Simulation summary

compound, space group, system, theory, result, experiment
Li2MgH4 (lithium magnesium hydride), #227, "temperature: 600, bands: hse06, carriers: holes, doping: 21", r²SCAN's bands fitted to HSE06's (with spin-orbit coupling), HSE06+SOC band gap of the bands used 4.94 eV, -
Rb2NaScCl6 (rubidium sodium scandium chloride), #225, -, r²SCAN+rVV10, hole effective mass in the heaviest direction 2.13 m_e; separation ΔE between the top valence band and the next lower band at the hole band edge 0.00 eV; closest approach in energy of the next band to the lowest conduction band in the vicinity of the CBM 0.00 eV; smallest separation ΔE_min to the next band for near-edge hole states 0.00 eV; magnitude of the exchange splitting of the conduction band edge 0.00 eV; absolute VBM offset between spin channels 0.00 eV, -
Li-Pd-In compound Li2PdIn, #216, -, DFT (r2SCAN), theoretical density 6.08 g/cm³; energy above the convex hull of competing phases -36 meV atom⁻¹; E_coh 2.93 eV atom⁻¹; DOS at the Fermi level 0.35 per eV per atom, -
Ag2Hg9Sb4I8, P-4, -, DFT (r2SCAN), heat of formation -0.2 eV atom⁻¹, -
ZnInGaO4 (zinc indium gallium oxide), #160, -, hybrid DFT (HSE06), theoretical direct gap E_g^dir 3.01 eV, "ZnInGaO4 (R-3m): band gap = 3.27 eV (powder, optical gap)"
Ta-Ir compound TaIr, #123, -, DFT (r2SCAN), theoretical density 19.58 g/cm³; energy above the convex hull of competing phases 1 meV atom⁻¹; E_coh 8.19 eV atom⁻¹; DOS at the Fermi level 0.68 per eV per atom, -
Ruddlesden–Popper K2SrTa2O7, -, -, hybrid DFT (HSE06), theoretical direct gap E_g^dir 4.13 eV; theoretical density 6.15 g/cm³; energy above the convex hull of competing phases -43 meV atom⁻¹, -
MgCrO4, Cmcm, -, DFT (r2SCAN), volume 12 Å³/atom, volume = 11.78 Å³/atom (diffraction)
orthorhombic perovskite ErAlO3, -, -, DFT (r2SCAN), ion-clamped dielectric constant 3.78; lowest optical phonon frequency at Γ 100 cm-1; highest phonon frequency at Γ with the non-analytical term correction 763 cm-1; mean polar phonon frequency 260 cm-1, -
ordered Rb0.5Na0.5NbO3, #38, -, DD-r²SCANH with spin-orbit coupling, "DD-r²SCANH direct–fundamental gap difference E_g,dir − E_g 0.45 eV", -
berlinite-type GaPO4, -, -, DFT-PBEsol, heat of formation -2.2 eV atom⁻¹, formation enthalpy = -1413 kJ/mol (trigonal)
KIrB (potassium iridium boride), #129, "wavelength: 633, thickness: 10", DFT-PBEsol, CIELAB a* − b* -3, -